Simulation summary

[PET-OMAD-S (machine-learned potential)] Ge3S2Se in No. 164: B0 = 69 GPa
[MACE-MPA-0 (machine-learned potential)] VHfH3 in No. 63: B0 = 139 GPa
[r2SCAN+rVV10] galena (PbS) in Fm-3m, started as Pmmn: B0 = 61 GPa; vs lab value: bulk modulus = 52.9 GPa
[PET-OMat-S (machine-learned potential)] MoIrO5 in No. 38: B0 = 181 GPa
[GGA-PBEsol] rutile-type tungsten(IV) oxide: B0 = 313 GPa
[rev-vdW-DF2] CdI2-type FeBr2 in P-3m1: B0 = 24 GPa; vs lab value: bulk modulus = 21.7 GPa
[PET-OMat-S (machine-learned potential)] β-mercuric sulfide, fixed CdS cell: B0 = 58 GPa; vs lab value: unstrained HgS (phase not stated): bulk modulus = 68.6 GPa
[GGA-PBEsol] RuZrN2 in No. 123: B0 = 290 GPa